With r2SCAN, we obtain for zirconium(IV) silicate (I41/amd) a formation energy of -3.4 eV per atom. As measured, it has a formation enthalpy of -2031.2 kJ/mol (α, 298 K).

With r2SCAN, we obtain for KSb5S8 (Pc) a calculated band gap of 1.9 eV. Measurements on it find an optical gap of 1.82 eV (crystalline).

With AM05, we obtain for rutile FeF2 (P42/mnm) an isotropic shear modulus of 42.0 GPa, an isotropic Young's modulus of 112 GPa, an isotropic Poisson's ratio of 0.330, an elastic constant C11 of 166 GPa, an elastic constant C12 of 69.5 GPa and an elastic constant C13 of 71.8 GPa. In the lab, FeF2 (P42/mnm) shows a C11 of 121.1 GPa (298 K), a C12 of 98.7 GPa (at 1.5 K) and a C13 of 93.04 GPa (1.5 K).

With r²SCAN-L, we obtain for 211 MAX phase AlNb2C a lattice constant a of 3.107 Å and a lattice constant c of 13.906 Å. As measured, it has a = 3.107, c = 13.888 Å (polycrystal, aluminium-poor samples).

With r²SCANh, we obtain for sodium indate (R-3m) a volume of 12 Å³ per atom.

Calculations on cadmium silicon diphosphide (I-42d) with RPBE yield a longitudinal speed of sound of 5.63 km/s, a transverse speed of sound of 3.18 km/s and a Debye temperature of 371 K. In experiments on it, the Debye temperature is 282 K (chalcopyrite).

Calculations on Ir2S3 (Pbcn) with r²SCAN0 yield a calculated band gap of 2.7 eV.

Calculations on NaCl-type lithium bromide with PET-OMat (a learned potential that was trained on PBE), at its own relaxed structure and not DFT's yield a volume of 21 Å³ per atom. Experiment gives LiBr (Fm-3m) a volume of 20.81 Å³/atom (diffraction).

Calculations on CsCl-type thallium monochloride with r²SCAN, corrected for spin-orbit coupling yield a formation energy of -1.1 eV per atom. Measurements on TlCl (Pm-3m) find a formation enthalpy of -49.37 kcal/mol (298 K).

Calculations on KBOC (R3m) (at the r²SCAN equilibrium geometry) with B3LYP yield a calculated least direct gap of 7.22 eV.

Calculations on CeNi2Al3 (P6/mmm) with revTPSS yield a volume of 16 Å³ per atom.

Calculations on ZnGd2BaO5 (Pnma) with HSE06 (remark: in its own antiferromagnetic order) yield a magnetic moment of 0.0 μB per atom.